Simulation summary

Q: What does DFT-HSE06 give for CdZrSi2O7 in #5 (-4.5% uniaxial strain along [100], other dimensions held)?
A: The mean nearest-neighbour distance is 1.704 Å, the minimum distance from Cd to its nearest neighbors is 2.176 Å and the maximum first-shell bond length around cadmium is 2.240 Å.

Q: What does MACE-MPA-0 (machine-learned potential) give for In3IrO6 in #148 (remark: without LO-TO splitting)?
A: The maximum zone-center phonon frequency (no LO-TO splitting) is 544 cm^-1.

Task: estimate the DFT-r2SCAN result for GdS2 in #14 (remark: doubtful: it includes the strain energy of another functional's geometry).
Answer: formation energy from the elements -1.97 eV/atom

Task: estimate the DFT-PBEsol result for FeCo5Al4 in P4/mmm (at 20 GPa).
Answer: volume 10.3 Å3/atom

Task: estimate the HISS result for Y3Sc3Al2N8 in R3m (-1.5% uniaxial strain along [1-100]).
Answer: volume 11.5 Å3/atom

Q: What does WC give for Ba2Cu6In in #164 (on the lattice of Ba2Ag6In)?
A: The theoretical electronic band gap is 0.00 eV.

Q: What does DFT (LDA) give for SiHBr3 in #173 (at 8 GPa)?
A: The theoretical electronic band gap is 3.24 eV.

Q: What does AM05 give for V in #229 (+2% biaxial strain in the (111) plane, other dimensions held)?
A: The near-Fermi-level density of states (DOS, window half-width ≈ 0.2 eV) is 1.816 states/eV per atom, the average v_F is 3.887 10⁵ m/s, the strain-induced change in total energy is 11.89 meV atom⁻¹ and the direction-averaged in-plane stress σ_ip (positive for tension) is 7.342 GPa.

Task: estimate the PET-OMat-S (machine-learned potential) result for ZrMn2Pd9 in P4/mmm.
Answer: formation energy from the elements -0.45 eV/atom

Q: What does DFT-PBEsol give for CsPbBr3 in #127 (+1.2% biaxial strain in the (001) plane)?
A: The harmonic average of the effective mass of holes over crystal directions is 0.194 m_0, the strain-induced change in total energy is 1.158 meV atom⁻¹ and the direction-averaged in-plane stress σ_ip (positive for tension) is 0.422 GPa.
In the lab, unstrained CsPbBr3 (Pnma) shows a hole mass of 0.26 m_e (angle-resolved photoelectron spectroscopy).

Task: estimate the PET-OMat-S (machine-learned potential) result for NpSbS in #129.
Answer: Voigt–Reuss–Hill shear modulus 47.23 GPa, Young's modulus (Voigt–Reuss–Hill average) 113.8 GPa, elastic stiffness coefficient c11 130.9 GPa, elastic stiffness coefficient c12 80.67 GPa, elastic stiffness coefficient c13 9.71 GPa and elastic stiffness coefficient c33 127.6 GPa

Q: What does DFT-r2SCAN give for Nb4MoSi3C8 in #156 (+1.6% biaxial strain in the (0001) plane) (remark: doubtful: the average over energy may be far from the value at the Fermi level itself, and can even change the other way)?
A: The near-Fermi-level density of states (DOS, window half-width ≈ 0.4 eV) is 0.440 states/eV per atom.

Task: estimate the PBEsol+DMFT result for FeCu4S5 in #82.
Answer: largest persistent d-electron local moment in the paramagnet 2.136 μ_B and maximum short-time (τ = 0) d-shell moment 2.644 μ_B

Q: What does DFT-PBEsol give for Nb2CoNiSi4 in Pm?
A: The volume is 12.9 Å3/atom.

Q: What does PET-OMAD-S (machine-learned potential) give for B-Nb2O5?
A: The volume is 12.0 Å3/atom.
Experiment gives it a volume of 11.91 Å³/atom (diffraction).

Task: estimate the ωB97X result for C6H17SbN2O5 in #2 (on the lattice of C6H17AsN2O5).
Answer: theoretical smallest direct gap 9.131 eV

Task: estimate the DFT-r2SCAN result for Ga2Al2N3P in R3m (+1% biaxial strain in the (0001) plane, other dimensions held).
Answer: near-Fermi-level density of states (DOS, window half-width ≈ 0.2 eV) 0.065 states/eV per atom, strain-induced change in total energy 2.587 meV atom⁻¹ and direction-averaged in-plane stress σ_ip (positive for tension) 3.311 GPa

Q: What does DFT-PBEsol give for Hf4Ru5Ga in #123?
A: The theoretical electronic band gap is 0.00 eV.

Task: estimate the DFT-HSE06 result for MgGa2O4 in #160.
Answer: formation energy from the elements -2.26 eV/atom

Q: What does DFT-PBEsol give for Mo6Co7 μ phase (+2.4% uniaxial strain along [0001])?
A: The near-Fermi-level density of states (DOS, window half-width ≈ 0.4 eV) is 1.228 states/eV per atom, the spin polarization around the Fermi energy is -4.60 %, the maximum spin magnetic moment on a single atom is 0.930 μ_B, the strain-induced change in total energy is 9.461 meV atom⁻¹ and the stress along the uniaxial loading direction (positive for tension) is 10.25 GPa.

Q: What does rigid-ion Morse (force field) give for alpha-Fe2O3 in R-3c (at 5 GPa)?
A: The volume is 9.3 Å3/atom.
In experiments on Fe2O3 (R-3c) at ambient pressure, the volume is 10.06 Å³/atom (diffraction).

Task: estimate the SevenNet-l3i5 (machine-learned potential) result for La2PdCuO6 in #148.
Answer: formation energy from the elements -1.98 eV/atom

Q: What does AK13 give for Cd3ZnS2Te2 in #156?
A: The theoretical electronic band gap is 1.56 eV.

Q: What does DFT-r2SCAN give for Si in Ia-3 (-3% uniaxial strain along [110])?
A: The strain-induced change in total energy is 9.384 meV atom⁻¹ and the stress along the uniaxial loading direction (positive for tension) is -5.558 GPa.